1. stannic selenide (SnSe2), nanosheet: DFT-PBEsol EA 5.24 eV
2. M'-type yttrium orthotantalate (010) surface, 10.8 Å thick: DFT-PBEsol EA 3.49 eV
3. wurtzite gallium mononitride (10-10) surface (P6_3mc), 11.0 Å thick: DFT-PBE EA 4.00 eV [measured: electron affinity = 4.06 eV ((10-10) face, scanning tunnelling spectroscopy in vacuum)]
4. B1 lead monosulfide (001) surface, 11.9 Å thick: WC EA 3.11 eV [measured: PbS (Fm-3m): electron affinity = 4.6 eV (300 K)]
5. GaAlP2 (R3m), (11-20) surface, 9.7 Å film: HSE06@PBE EA 4.25 eV
6. hafnium zirconate (HfZrO4) (P2_1/c), (001) surface, 10.8 Å thick: DFT-PBEsol EA 3.03 eV
7. Li2ClBr (11-20) surface (P3m1), 12.0 Å thick: DFT-PBE EA 1.86 eV
8. MgCdF4 (100) surface (Cmmm), 3.5 Å thick: DFT-PBEsol EA 4.02 eV
9. Li2AuAlAs2 (11-20) surface (R3m), 6.4 Å thick: RPBE EA 3.97 eV
10. rock-salt PbSe (Fm-3m), (001) surface, 15.5 Å film: HSE06@PBE EA 3.66 eV [measured: PbSe (Fm-3m): electron affinity = 4.2 eV]
11. orthorhombic stannous selenide (Pnma), nanosheet, thickness 1 layer: HSE06@PBE (remark: doubtful: the step to a band edge, which was taken from another method's bands, may not hold here) EA 3.22 eV [measured: SnSe (orthorhombic (GeS-type, Pnma)): electron affinity = 4.03 eV ((100) face, photoemission plus optical absorption)]
12. GeSi2C2Sn (11-20) surface (P3m1), 7.1 Å thick: r2SCAN+D3(BJ)-ATM EA 4.23 eV